Computed values

compound; space group; theory; volume [Å³/atom]; measured
cubic lanthanum telluride (La₃Te₄); #220; optB88-vdW; 32.5; volume = 31.88 Å³/atom (diffraction)
SrGa2S4; Fddd; HSE06; 23.9; -
orthorhombic yttrium barium cuprate; #47; vdW-DF2; 14.6; volume = 13.28 Å³/atom (diffraction)
cubic uranous oxide; -; MS2; 13.3; volume = 13.63 Å³/atom (diffraction)